Calculated properties

Ta-Rh-In compound Ta4Rh5In (P4/mmm, No. 123)
functional: DFT-r2SCAN
DOS within ~0.2 eV of E_F: 0.693 states/eV per atom

Fe-Co compound Fe7Co2 (P-3m1, No. 164), (10-10) slab, 6.9 Å thin film
functional: HSE03
net spin moment: 2.70 μB/atom

tin zirconium molybdenum sulfide SnZr2MoS8 (C2/m, No. 12), neutral Vac_Zr defect, 24-atom host supercell
functional: BLYP
DOS within ~0.4 eV of E_F: 0.537 states/eV per atom

InPd4Bi2Sb (Imm2)
functional: DFT-r2SCAN
average distance from Bi to its 6 nearest neighbors: 2.815 angstrom

C49 zirconium disilicide, (100) slab, 9.2 Å thin film
functional: HSE12s
calculated E_gap: 0.00 eV
experiment: bulk ZrSi2 (Cmcm): band gap 0 eV (metallic, no gap)

Y6C2PS3 (C2/m), B substituting for C, 1 in 6
functional: DFT-PBEsol
DOS within ~0.4 eV of E_F: 0.188 states/eV per atom

silver aluminum gallium telluride Ag2AlGaTe4 (P2_1, No. 4)
functional: HSE12
remark: doubtful: it includes the strain energy of another functional's geometry
mixing enthalpy with respect to P21/c AgGaTe2 and P21/c AgAlTe2: 0.884 meV/atom

scandium indium titanium selenide Sc3In3TiSe8 (R-3m, No. 166), P_Se defect (next to 2 Sc and 1 Ti), P doping level: 12.5%
functional: r²SCAN-L
calculated energy of the lowest unoccupied state relative to the highest occupied state: 0.000 eV

YH6Cu3O6Cl3 (P-3m1, No. 164), S_Cl defect (14-fold site), 1 out of 6
functional: DFT-HSE06
remark: not the ground state; doubtful
calculated widest band gap in the vicinity of the Fermi level: 1.427 eV
calculated energy of the lowest unoccupied state relative to the highest occupied state: 1.427 eV
net spin magnetic moment per cell: 5 Bohr magnetons
highest spin moment of any atom: 0.752 Bohr magnetons

Al6As5Sb (P3m1, No. 156), Ti_Al defect (site 6 of 6), 1 out of 24
functional: AM05
net spin magnetic moment per cell: 0.994 Bohr magnetons
highest spin moment of any atom: 0.820 Bohr magnetons

Ni-Cu-Al compound Ni2CuAl (I4/mmm, No. 139), (100) slab, 9.3 Å thin film
functional: mBEEF
calculated E_gap: 0.00 eV

Hf3PtS4Te4 (P2/m), neutral Te vacancy (site 2 of 2), 24-atom cell
functional: HSE12
remark: doubtful: the average over energy may be far from the value at the Fermi level itself, and can even change the other way
DOS within ~0.4 eV of E_F: 0.194 states/eV per atom

Cu2GeS2Te (Imm2)
functional: r²SCAN+rVV10
calculated smallest valence-to-conduction band gap at the same k-point: 0.515 eV

U-Co compound UCo (I2_13, No. 199), (110) slab, 8.8 Å thin film
functional: DFT-PBEsol
workfunction: 3.47 eV

TaCo2Al (Fm-3m)
functional: DFT (LDA)
net spin moment: 0.36 μB/atom
experiment: saturation moment per atom 0.375 μB

magnesium zinc oxide MgZn2O3 (P-3m1, No. 164), neutral H_i defect, 48-atom supercell, elemental reference states
functional: SevenNet-0 (machine-learned potential)
energy of formation: 1.94 eV